Calculated properties

| formula | space group | system | theory | remark | result | expt. |
|---|---|---|---|---|---|---|
| Ta₂CoRu₅ | I4/mmm | P = 6 GPa | r2SCAN+SOC | - | mean density of states in a window of roughly ±0.2 eV centred on EF 1.021 states/eV per atom | - |
| B2 PdCu | - | (111) in-plane biaxial strain of -1% | HSE06 | - | volume 13.3 Å³/atom | unstrained PdCu (Pm-3m): volume = 13.34 Å³/atom (diffraction) |
| AuIn₂ | Fm-3m | uniaxial strain ∥ [110]: -0.75% | HSE06 | - | volume 23.8 Å³/atom | unstrained AuIn2 (Fm-3m): volume = 22.91 Å³/atom (diffraction) |
| Cr₃N | P6₃22 | (0001) in-plane biaxial strain of -4.5% | HSE06 | - | lowest ω_opt(Γ) (< 0 if imaginary) 72.61 cm-1 | - |
| chalcopyrite-type CuPN₂ | - | uniaxial strain ∥ [001]: -2.4% | r2SCAN | - | calculated bandgap 2.07 eV | - |
| Sc2GaAlN4 | P4/mmm | -2.4% biaxial strain in the (001) plane | HSE06 | - | perpendicular strain ε⊥ along the (001) normal 1.872 % | - |
| B2 FeAl | - | - | AM05 | - | calculated bandgap 0.00 eV | band gap = 0 eV (metallic, no gap) |
| Hf2RuAl3 | R-3m | - | rev-vdW-DF2 | - | volume 16.7 Å³/atom | - |
| ordered In₀.₂₅Ga₀.₇₅P₀.₂₅Sb₀.₇₅ | P3m1 | under uniaxial strain of -3% in the [1-100] direction, other dimensions fixed | r2SCAN | without LO-TO splitting | ω_max(Γ) 326 cm-1 | - |
| Mg₃STe₂ | P-3m1 | - | PBEsol | - | volume 22.8 Å³/atom | - |
| SrTiSi₂O₇ | Cmcm | uniaxial strain ∥ [001]: +1.5% | GW (G0W0@HSE06) | - | calculated smallest direct gap 7.431 eV | - |
| ScVO3 | R3c | - | r2SCAN+D3(BJ)-ATM | - | mean density of states in a window of roughly ±0.4 eV centred on EF 0.259 states/eV per atom; spin polarisation near the Fermi level 100 %; largest single-site spin moment (m_max) 1.613 μ_B; ΔE_mix vs. R-3c V₂O₃ and R-3c Sc₂O₃ 17.15 meV per atom | - |